Task: estimate the optB88-vdW result for hexagonal Hg$_3$AsS$_4$Cl in No. 186.
Answer: calculated band gap 1.3 eV
Measurements on it find a band gap of 2.41 eV (optical absorption).

Task: estimate the vdW-DF3-opt2 result for monoclinic CaFeSi$_2$O$_6$ in No. 15.
Answer: calculated band gap 0.2 eV

Task: estimate the HSEsol result for cubic cobalt(II,III) oxide (Co$_3$O$_4$) in No. 227.
Answer: calculated band gap 3.3 eV

Q: What does HSE06 give for LiInS2 in Pna21 (on the r2SCAN structure)?
A: The calculated band gap is 3.3 eV.
In the lab, it shows a band gap of 3.57 eV (298 K).

Q: What does B3LYP give for tetragonal zinc indium telluride (ZnIn$_2$Te$_4$) in No. 82 (structure relaxed with r2SCAN+rVV10)?
A: The calculated band gap is 2.0 eV.
In experiments on ZnIn2Te4 (I-4), the band gap is 1.4 eV (roughly, a direct gap, at an unstated temperature, by optical absorption).

Task: estimate the PBEsol result for tetragonal Cs$_2$Hg$_6$S$_7$ (cesium mercury sulfide) in No. 102.
Answer: calculated band gap 0.6 eV
In the lab, it shows a band gap of 1.63 eV (tetragonal).

Task: estimate the r²SCAN+rVV10, corrected for spin-orbit coupling result for RhSb3 in Im-3.
Answer: calculated band gap 0.0 eV

Task: estimate the LC-ωPBE result for orthorhombic perovskite lanthanum gallate (with r2SCAN cell and atomic positions).
Answer: calculated band gap 11.0 eV
In experiments on it, the band gap is 4.4 eV.

Q: What does HSE06, corrected for spin-orbit coupling give for hexagonal Ba$_3$NiSb$_2$O$_9$ in No. 186?
A: The calculated band gap is 2.5 eV.

Q: What does MS2 give for alpha-silver gallium oxide?
A: The calculated band gap is 0.6 eV.
Measurements on it find a band gap of 2.4 eV (α).

Task: estimate the MS2 result for orthorhombic bismuth selenoiodide (BiSeI) in No. 62.
Answer: calculated band gap 1.8 eV
In the lab, it shows an optical gap of 1.28 eV (optical absorption).

Q: What does PBE+D3 give for orthorhombic Cs$_2$HgSe$_2$ (cesium mercury selenide) in No. 55?
A: The calculated band gap is 1.9 eV.
Experiment gives it an optical gap of 3.0 eV (at an unstated temperature, by diffuse reflectance, on a powder).

Q: What does BEEF-vdW give for tetragonal Mn$_{15}$Si$_{26}$ (manganese silicide) in No. 122?
A: The calculated band gap is 0.0 eV.
Experiment gives Mn15Si26 (I-42d) a band gap of 0.7 eV (single crystal, thermal gap, extrapolated to 0 K, corrected for MnSi precipitates, resistivity vs temperature).

Q: What does QSGW with the vertex give for tetragonal InPS$_4$ in No. 82 (with r2SCAN cell and atomic positions)?
A: The calculated band gap is 4.0 eV.
In the lab, InPS4 (I-4) shows a band gap of 3.44 eV.

Q: What does PBE0 give for monoclinic zirconium triselenide (ZrSe$_3$) in No. 11?
A: The calculated band gap is 2.0 eV.
When it is measured, the optical gap is 1.2 eV (ZrSe3 type, optical absorption).

Q: What does PBE0 give for rutile-type chromium dioxide?
A: The calculated band gap is 0.0 eV.

Task: estimate the B3LYP result for rock-salt calcium sulfide.
Answer: calculated band gap 3.9 eV
Measurements on CaS (Fm-3m) find a band gap of 4.4 eV.

Q: What does DD-RSH-CAM with spin-orbit coupling give for rock-salt RbBr in Fm-3m (on the r2SCAN+rVV10 structure)?
A: The calculated band gap is 7.6 eV.
In experiments on RbBr (Fm-3m), the band gap is 7.2 eV.

Task: estimate the HSE06 result for YbB6 in Pm-3m (on the r2SCAN structure).
Answer: calculated band gap 0.1 eV
Experiment gives it a band gap of 0.3 eV (approximate, between B 2p valence and Yb 5d conduction states).

Q: What does G0W0@HSE06 give for wurtzite beryllium oxide in No. 186 (with r2SCAN cell and atomic positions)?
A: The calculated band gap is 11.6 eV.
Experiment gives BeO (P63mc) a band gap of 10.5 eV (wurtzite, approximate value).

Task: estimate the r²SCANh result for rock-salt LaN in Fm-3m.
Answer: calculated band gap 0.8 eV

Task: estimate the G0W0@HSE06 result for rhombohedral AgBiP$_2$Se$_6$ in No. 148 (structure relaxed with r2SCAN+rVV10).
Answer: calculated band gap 2.4 eV
Experiment gives AgBiP2Se6 (R-3) a band gap of 1.4 eV (powder, 295 K, diffuse reflectance).

Task: estimate the BLYP result for monoclinic nickel diphosphide.
Answer: calculated band gap 0.6 eV
As measured, it has a band gap of 0.5 eV (monoclinic, polycrystal, thermal gap extrapolated to 0 K, resistivity vs temperature).

Task: estimate the DD-r²SCANH with spin-orbit coupling result for BaZnOS in Cmcm (on the r2SCAN structure).
Answer: calculated band gap 4.1 eV
When it is measured, the band gap is 3.9 eV (powder, diffuse reflectance).

Task: estimate the revPBE+D3 result for double perovskite strontium aluminum niobate.
Answer: calculated band gap 3.1 eV

Task: estimate the G0W0@HSE06 result for monoclinic titanium trisulfide (TiS$_3$) in No. 11 (structure relaxed with r2SCAN+rVV10).
Answer: calculated band gap 1.3 eV
Measurements on it find an optical gap of 1.0 eV (rounded literature value).

Task: estimate the B3LYP result for orthorhombic Ba$_2$SmInTe$_5$ (barium samarium indium telluride) in No. 36 (structure relaxed with r2SCAN+rVV10) (remark: 4f levels left out).
Answer: calculated band gap 1.7 eV

Task: estimate the B3LYP result for seligmannite (PbCuAsS$_3$) (with r2SCAN cell and atomic positions).
Answer: calculated band gap 2.1 eV
Experimentally, it has a band gap of 1.33 eV (295 K).

Task: estimate the HSE06 result for calcite-type gallium borate (with r2SCAN cell and atomic positions).
Answer: calculated band gap 6.2 eV

Q: What does AM05 give for Mn7SiO12 in I41/acd?
A: The calculated band gap is 0.1 eV.

Task: estimate the HSEsol result for olivine Tm$_2$ZnS$_4$ (remark: 4f levels left out).
Answer: calculated band gap 3.2 eV
As measured, it has a band gap of 3.6 eV (olivine type).

Q: What does LC-ωPBE give for orthorhombic palladium disulfide in No. 61 (with r2SCAN cell and atomic positions)?
A: The calculated band gap is 6.0 eV.
As measured, PdS2 (Pbca) has a band gap of 0.8 eV (powder, upper end of quoted experimental range 0.7-0.8 eV).